First-principles data

According to HSE06, H$_4$SnNI$_3$ in R3, no. 146 has an atomic volume of 28.1 Å³ per atom.
At the PET-MAD-S 1.6 (machine-learned potential) level, La2IrIn8 in P4/mmm (+2% uniaxial strain along [110]) shows an atomic volume of 25.2 Å³ per atom. In experiments on unstrained La2IrIn8 (P4/mmm), the volume is 24.79 Å³/atom (293 K, diffraction).
According to PBEsol+U, LaMnSbO$_6$ in P312, no. 149 (pressurized to 9 GPa) has an atomic volume of 12.4 Å³ per atom.
At the MACE-MPA-0 (machine-learned potential) level, Mn$_2$Pt$_3$Ni$_2$ in R3m, no. 160 shows a wavenumber of the lowest-lying optical phonon at the Brillouin zone centre (negative if imaginary) of 39.98 1/cm.
According to PBEsol, La$_4$YZr$_3$Bi$_2$Sb$_2$ in C2, no. 5 has an atomic volume of 28.3 Å³ per atom.
According to BEEF-vdW, HfTi$_2$Te$_6$ in P$\bar{3}$1m, no. 162 (P$\bar{3}$1m ordering, 67% unlike pairs) has a DOS within ~0.4 eV of E$_F$ of 0.514 states/eV per atom.
At the PBEsol level, PbHg2ZnTe4 in I-4 shows a calculated minimum direct band gap of 1.023 eV.
At the SCAN level, Ni$_5$In$_2$Pb in I4/mmm, no. 139 shows a DOS within ~0.2 eV of E$_F$ of 0.604 states/eV per atom.
At the HSE06+D3(BJ) level, Se in C2221 (-2% uniaxial strain along [010]) shows a calculated minimum direct band gap of 2.089 eV and a hole effective mass (harmonic mean over directions) of 0.817 m₀. When unstrained Se (P3221) is measured, the smallest direct gap is 1.95 eV (at an unstated temperature). When unstrained Se (trigonal, P3121) is measured, the hole mass is 1.4 m_e (density-of-states).
According to LDA, Sc2PAs in P63/mmc has a calculated E$_g$ of 0.00 eV.
At the PBEsol level, Ca$_4$As$_2$BrI in R$\bar{3}$m, no. 166 shows a single-crystal elastic constant C13 of 19.68 GPa, a single-crystal elastic constant C33 of 50.97 GPa, a single-crystal elastic constant C44 of 19.13 GPa, a ν$_H$ of 0.246, a polycrystalline longitudinal sound velocity of 4.079 km s⁻¹ and a shear sound speed (polycrystalline) of 2.367 km s⁻¹.
At the PET-OMat-S+D3(BJ) (machine-learned potential) level, RbLiSe in P4/nmm, no. 129 shows an atomic volume of 25.5 Å³ per atom.
According to HSE06, OsGe in P2$_1$3, no. 198 has a calculated E$_g$ of 0.96 eV.
At the LDA level, Ti$_3$RuRh$_2$ in P4/mmm, no. 123 shows an atomic volume of 14.0 Å³ per atom.
According to WC, CrSnS$_2$ in R$\bar{3}$m, no. 166 (magnetic ordering: UUD) has a DOS within ~0.4 eV of E$_F$ of 0.532 states/eV per atom, a near-E$_F$ spin polarization of 19.98 %, a maximum site-projected spin moment of 2.512 μ_B and a ΔE relative to the FM-initialised state of -0.522 meV per Cr atom.
According to Stillinger-Weber (force field), Hg$_2$Cd$_3$Se$_4$Te in Imm2, no. 44 (ε$_{biax}$ = -1% in the (100) plane) has an atomic volume of 28.6 Å³ per atom.
According to HSE06, Ba$_4$AsO$_6$ in R$\bar{3}$c, no. 167 has a calculated E$_g$ of 0.00 eV.
According to Stillinger-Weber (force field), CdZn$_6$Se$_7$ in R3m, no. 160 has an atomic volume of 23.4 Å³ per atom.
According to r2SCAN+D3(BJ), CdN$_3$ in P2$_1$/c, no. 14 (pressurized to 8 GPa) has a calculated E$_g$ of 0.65 eV.
At the r2SCAN-L level, Mg$_2$HfTiN$_4$ in P$\bar{1}$, no. 2 (atomic ordering with P$\bar{1}$ symmetry) (remark: doubtful: the cells may differ in a second way, such as a distortion that only some of them made, so their differences needn't come from the stated change) shows an electron effective mass m* of 0.47 m₀.
According to PBEsol, ZrPd6Bi in P4/mmm has a DOS within ~0.2 eV of E$_F$ of 0.415 states/eV per atom.
At the SevenNet-l3i5 (machine-learned potential) level, ScNi$_6$Bi in P4/mmm, no. 123 shows a single-crystal elastic constant C44 of 63.66 GPa, a ν$_H$ of 0.348, a polycrystalline longitudinal sound velocity of 4.776 km s⁻¹, a shear sound speed (polycrystalline) of 2.304 km s⁻¹ and a Θ$_D$ (elastic) of 324.3 K.
According to r2SCAN+D3(BJ), C2H3AuClN in P21/m has a length of lattice vector a of 3.915 Å, a unit-cell edge length b of 6.127 Å, a unit cell dimension c of 9.045 Å, a density of 4.191 g cm⁻³, a ⟨d$_{NN}$⟩ of 1.360 Å and a β angle of the conventional unit cell of 92.68 deg.
At the AM05 level, Y2Sc2InN5 in Immm shows an atomic volume of 12.8 Å³ per atom.
At the DD-r2SCANH level, orthorhombic KAlO$_2$ ((001) in-plane biaxial strain of +1.6%, no out-of-plane cell relaxation) shows a calculated minimum direct band gap of 7.944 eV.
At the rSCAN level, CsGaSe2 in C2/c (remark: doubtful: it includes the strain energy of another functional's geometry) shows a formation energy per atom of -1.15 eV/atom.
At the PET-OMat-S (machine-learned potential) level, W2MoGe2Si4 in Fmm2 (+4.5% shear strain between [001] and [100]) shows an E$_{strain}$ of 9.049 meV atom⁻¹ and a shear stress component of 4.504 GPa.
According to vdW-DF, Rh$_4$Cu$_3$Ag$_2$ in Imm2, no. 44 (remark: doubtful: it includes the strain energy of another functional's geometry) has a formation energy per atom of 0.26 eV/atom.
At the HSE06+D3(BJ) level, C$_{26}$H$_{18}$Se$_2$ in P$\bar{1}$, no. 2 (pressurized to 0.5 GPa) shows an atomic volume of 10.0 Å³ per atom. Experiment gives C26H18Se2 (P-1) at ambient pressure a volume of 11.06 Å³/atom (292 K, diffraction).
At the PET-MAD-S 1.6 (machine-learned potential) level, MgCd3S4 in R3m shows a formation energy per atom of -1.04 eV/atom.
According to PBEsol0, In$_2$GaBP$_4$ in I$\bar{4}$2m, no. 121 (at the lattice parameters of In$_2$GaBAs$_4$) has a calculated minimum direct band gap of 1.759 eV.
At the PET-MAD-S 1.6 (machine-learned potential) level, tetragonal CsPbBr$_3$ (ε$_{biax}$ = -1.2% in the (001) plane) shows an atomic volume of 39.9 Å³ per atom. As measured, unstrained CsPbBr3 (Pnma) has a volume of 39.66 Å³/atom (293 K, diffraction).